Simulation summary

We ran DFT-PBE on ZnCNi3 (Pm-3m) (+1% biaxial strain in the (001) plane) and found that its density is 7.755 g/cm³, its mean distance to the nearest neighbour is 2.044 Å, its shortest distance from Zn to its first shell of neighbours is 2.670 Å and its longest distance from Zn to its first shell of neighbours is 2.692 Å.
We ran DFT-r2SCAN on Au3 Cu1 Sn4 (C2/m, monoclinic) (under biaxial strain of +1% in the (001) plane) and found that its density of states within about 0.2 eV of the Fermi level is 0.319 states/eV per atom, its energy relative to the unstrained cell is 1.417 meV/atom and its mean in-plane stress, positive in tension is 1.129 GPa.
We ran DFT-PBEsol on N3 Ti2 Zr1 (C2/m, monoclinic) and found that its volume is 10.2 Å³/atom.
We ran DFT-r2SCAN on MnFeCoNi (Cmmm) (at 1.5 GPa) and found that its density of states within about 0.2 eV of the Fermi level is 1.099 states/eV per atom, its spin polarisation near the Fermi level is -2.09 % and its largest spin moment on one atom is 2.604 μB.
When Al1 B3 Ga2 N6 (P3m1, trigonal) is calculated with r2SCAN+D3(BJ), the lattice constant a is 2.631 Å, the lattice constant c is 19.74 Å, the density is 3.969 g/cm³ and the mean distance to the nearest neighbour is 1.757 Å.
When In1 Li1 O7 V2 (C2, monoclinic) is calculated with PBE+U, the largest spin moment on one atom is 0.000 μB.
We ran PBE0@PBE on GeSi7 (Pm) (+3% shear strain between [010] and [100]) and found that its theoretical band gap is 1.44 eV.
When Al1 In1 P1 Sb1 (Pmm2, orthorhombic) (under biaxial strain of -1.5% in the (010) plane) is calculated with DFT-r2SCAN, the longest distance from In to its first shell of neighbours is 2.749 Å and the strain normal to the (010) plane is 1.026 %.
We ran SevenNet-l3i5 (machine-learned potential) on ZrRh3B2 (P6/mmm) and found that its lowest optical phonon at the zone centre (negative if imaginary) is 59.79 cm⁻¹.
When Ba1 K1 Nb1 O6 Zr1 (F-43m, cubic) is calculated with DFT (LDA), the volume is 13.2 Å³/atom.
We ran DFT-r2SCAN on Ge4 Si3 Sn1 (Cc, monoclinic) and found that its volume is 22.9 Å³/atom.
We ran MACE-MPA-0 (machine-learned potential) on Ca1 Fe1 O6 Sc2 (R-3, rhombohedral) (remark: without LO-TO splitting) and found that its highest zone-center phonon frequency is 548 cm-1.
We ran DFT-PBEsol on In1 N6 Sc4 Y1 (P4mm, tetragonal) and found that its volume is 12.0 Å³/atom.
When ZrTiO4 (zirconium titanate) (Cmmm, orthorhombic) (under biaxial strain of -0.8% in the (100) plane) is calculated with DFT-HSE06, the theoretical band gap is 3.65 eV. In the lab, unstrained ZrTiO4 (alloy, Pbcn) shows a band gap of 3.65 eV (diffuse reflectance at room temperature).
We ran DFT-PBEsol on Ag1 Al1 Cu1 (Imm2, orthorhombic) (at a pressure of 3 GPa) and found that its density of states within about 0.2 eV of the Fermi level is 0.220 states/eV per atom and its mean Fermi velocity is 11.06 10⁵ m/s.
When Ge1 In1 Na1 S4 (P6_3, hexagonal) is calculated with DFT-PBE (remark: doubtful), the hole mass (harmonic mean over directions) is 1.754 m_e.